{"compound": "Mn2Fe3Co5", "space_group": "P4/mmm", "method": "PBEsol", "volume [Å³/atom]": 10}
{"compound": "silicon carbide (SiC)", "space_group": "#156", "method": "PBEsol", "volume [Å³/atom]": 11, "measured": "SiC (R3m): volume = 10.36 Å³/atom (diffraction)"}
{"compound": "ordered Hg0.25Zn0.75S", "space_group": "#215", "system": "P-43m order", "method": "Stillinger-Weber (force field)", "volume [Å³/atom]": 21}
{"compound": "CsIn3", "space_group": "#119", "system": "-0.5% uniaxial strain along [001]", "method": "HSE06", "volume [Å³/atom]": 36, "measured": "unstrained CsIn3 (I-4m2): volume = 34.77 Å³/atom (diffraction)"}